Experimentally, Ar (Fm-3m) at ambient pressure has a band gap of 14.2 eV (exciton series limit in absorption and reflection). HSE06+D3 predicts that Ar [Pm-3n] (at 3 GPa) has a calculated minimum vertical band gap of 10.29 eV.
MACE-MPA-0 (machine-learned potential) gives orthorhombic Cu2SO [#69] a formation energy of -0.35 eV/atom.
PBEsol gives tetragonal LaYO2H2 [#115] (1:1 superlattice) a θ_D from elastic constants of 487.1 K.
HISS gives hexagonal NiMoP2 [#194] a density of states within about 0.2 eV of the Fermi energy of 0.180 states/eV per atom.
r²SCAN predicts that BeHgCdS3 [Imm2] has a calculated minimum vertical band gap of 1.334 eV.
r²SCAN predicts that cubic CuAg [#227] (in the PdAg lattice) has a calculated VBM–CBM gap of 0.00 eV.
r²SCAN gives TaNbCN [Pmma] a ρ(300 K) of 27.8 μΩ cm.
rev-vdW-DF2 predicts that monoclinic Pd5Hg [#12] has a calculated VBM–CBM gap of 0.00 eV.